| formula | space group | system | method | result | expt. |
|---|---|---|---|---|---|
| W2IrNi | #47 | - | DFT-r2SCAN | E_f -0.09 eV atom⁻¹ | - |
| InBNP | #156 | - | optB88-vdW | D(E) averaged from about 0.2 eV below to about 0.2 eV above EF 0.201 states/eV per atom; average electron speed at the Fermi level 9.470 10⁵ m/s | - |
| HfSi2C3 | #156 | - | r2SCAN+rVV10 | E_f 0.41 eV atom⁻¹ | - |
| GeBi3SbSe7 | P3m1 | - | r2SCAN+rVV10 | E_f -0.35 eV atom⁻¹ | - |
| ZrN | #194 | - | MACE-MPA-0 (machine-learned potential) | E_f -1.69 eV atom⁻¹ | ZrN (Fm-3m): formation enthalpy -365.3 kJ/mol, or -1.893 eV/atom (298 K, NIST-JANAF thermochemical tables) |
| Fe3N | P6322 | - | SevenNet-l3i5 (machine-learned potential) | volume 10.1 Å³/atom | volume 10.58 Å³/atom (diffraction) |
| ordered NiGe0.5Si0.5 | #26 | applied [010]–[001] shear of +6.75% | DFT-PBE | ⟨dNN⟩ 2.307 Å; minimum first-shell distance around Si 2.248 Å; distance from silicon to the furthest atom in its first coordination sphere 2.817 Å | - |
| Ni2BiSb | #187 | - | DFT-PBEsol | computed VBM–CBM gap 0.00 eV | - |